First-principles data

| formula | symmetry | case | theory | remark | result | experiment |
|---|---|---|---|---|---|---|
| titanium nitride fluoride | Pmmn | - | r²SCAN+rVV10 | - | shear modulus 59 GPa; Young's modulus 144 GPa | - |
| nickel trifluoride | R-3 | - | r²SCAN | - | bulk modulus 59 GPa | - |
| PdRhLiAs | P4/nmm | - | r²SCAN | the magnetic order is undecided | largest atomic moment 0.25 μB; magnetisation 0.00 T; size of the spin polarisation at Fermi level 0.0 %; lead of parallel spins over the best other order -2 meV per magnetic atom | - |
| calcium oxalate | P42/mnm | - | r²SCAN+rVV10 | - | volume 12 Å³/atom | - |
| NaV2HSe2 | C2/m | transition: Néel | r²SCAN linear response, mean field | - | mean-field Néel temperature by linear response 1618 K | - |
| OsReU | Cmcm | treated as non-magnetic | r²SCAN | - | volume 18 Å³/atom | - |
| SnMg2S4 | I-4 | - | r²SCAN+rVV10 | - | formation energy -1.1 eV/atom | - |
| ZnNa2S2 | Ibam | - | PBE | - | density 2.70 g/cm³; energy above competing phases 7 meV/atom; cohesive energy 2.87 eV/atom | - |
| CuBS2 | Pna21 | - | HSEsol | - | formation energy -0.5 eV/atom | - |
| IrLaSi | I41md | - | PBE | - | shear modulus 32 GPa; Young's modulus 87 GPa | - |
| Cd2SrP2 | P-3m1 | - | r²SCANh | - | theoretical least direct gap 1.68 eV; density 5.20 g/cm³; energy above competing phases -106 meV/atom | band gap = 1.29 eV (a direct gap, at 298 K, by photoluminescence, on a powder) |
| RaCsF3 | R3c | - | DD-r²SCANH with spin-orbit coupling | - | theoretical band gap 9.5 eV | - |
| Ag2ZnO2 | P41212 | - | r²SCAN | - | volume 14 Å³/atom | - |
| cyanogen chloride | Pmmn | - | r²SCAN | - | volume 21 Å³/atom | volume = 21.63 Å³/atom (diffraction) |
| thorianite (thoria) | - | - | r²SCAN | - | density 9.97 g/cm³; energy above competing phases -367 meV/atom; cohesive energy 8.05 eV/atom | density = 10 g/cm³ (fluorite, theoretical density), cohesive energy = 8.022 eV per atom (heats of formation) |
| Ni15Al4Sb | P4/mmm | - | r²SCAN | - | density 8.17 g/cm³; energy above competing phases 7 meV/atom; cohesive energy 4.69 eV/atom; states at Fermi level 0.53 per eV per atom | - |
| K2NiF4-type potassium tetrafluorocobaltate(II) | - | - | r²SCAN+U | - | largest atomic moment 2.63 μB; magnetisation 0.00 T; lead of parallel spins over the best other order -36 meV per magnetic atom | - |
| Mg2CuBSe4 | Pc | - | r²SCAN+rVV10 | - | density 4.31 g/cm³; energy above competing phases 80 meV/atom; cohesive energy 3.88 eV/atom | - |
| Zn4KSbAs2 | R-3m | - | PBE | - | formation energy -0.2 eV/atom | - |
| cubic silver(I) oxide | Pn-3m | - | HSE06 | - | theoretical band gap 1.1 eV | band gap = 1.2 eV (approximate value) |
| VLiF4 | P21/c | - | r²SCAN+U | the magnetic order is undecided | magnetic moment 0.3 μB/atom | - |
| InAg2Lu | Fm-3m | - | r²SCAN | - | density 10.40 g/cm³; energy above competing phases -24 meV/atom; cohesive energy 3.47 eV/atom; states at Fermi level 0.33 per eV per atom | - |
| Na8UP | P4/nmm | - | r²SCAN | - | theoretical band gap 0.0 eV | - |
| FeAgRb2Cl6 | I4/m | element: Fe | PBEsol+U+V | - | mean U by linear response 5.60 eV; mean V to the ligands by linear response 0.38 eV; d share of the valence-band top by PBEsol+U+V 39 % | - |
| Eu3CaSe4 | Cmmm | - | r²SCAN+rVV10 | - | theoretical band gap 0.0 eV | - |
| CuMnSeBr | P4/nmm | - | PBE | - | volume 27 Å³/atom | - |
| PtRuV | I41/amd | - | r²SCAN | - | shear modulus 142 GPa; Young's modulus 360 GPa | - |
| chromium(II) iodide | Pnnm | - | r²SCAN+U+rVV10 | - | density 5.01 g/cm³ | CrI2 (phase not stated): density = 5.2 g/cm³ |
| MoLi2N2 | P-3m1 | - | HSE06 | - | largest atomic moment 0.17 μB; magnetisation 0.09 T | - |
| Au4Cs | Cmcm | - | r²SCAN | - | formation energy -0.2 eV/atom | - |
| CsKU2Si4O14 | Amm2 | - | r²SCAN | - | density 4.44 g/cm³; energy above competing phases 15 meV/atom; cohesive energy 6.34 eV/atom | - |
| K3OBr | Pm-3m | - | r²SCAN | - | volume 28 Å³/atom | - |